a learned potential, at 300 K with vibrations, on a structure that the potential relaxed and DFT didn't run on In2Se5Tl4 in P2_1/c finished: volume at 300 K from a machine-learned potential including vibrational effects = 28.67 Å3/atom
a learned potential, at 300 K with vibrations, on a structure that the potential relaxed and DFT didn't run on CuGaNiSc in F-43m finished: volume at 300 K from a machine-learned potential including vibrational effects = 14.27 Å3/atom
a learned potential, at 300 K with vibrations, on a structure that the potential relaxed and DFT didn't run on AuMg in I4_1/amd finished: volume at 300 K from a machine-learned potential including vibrational effects = 17.37 Å3/atom [experiment: AuMg (Pm-3m): volume = 17.31 Å³/atom (diffraction)]
a learned potential, at 300 K with vibrations, on a structure that the potential relaxed and DFT didn't run on BiIrO6PtRh in P2/m finished: volume at 300 K from a machine-learned potential including vibrational effects = 11.92 Å3/atom
a learned potential, at 300 K with vibrations, on a structure that the potential relaxed and DFT didn't run on alpha-Al2O3 in R-3c finished: volume at 300 K from a machine-learned potential including vibrational effects = 8.50 Å3/atom [experiment: volume = 8.53 Å³/atom (diffraction)]
a learned potential, at 300 K with vibrations, on a structure that the potential relaxed and DFT didn't run on NiYZn4 in Cccm finished: volume at 300 K from a machine-learned potential including vibrational effects = 16.29 Å3/atom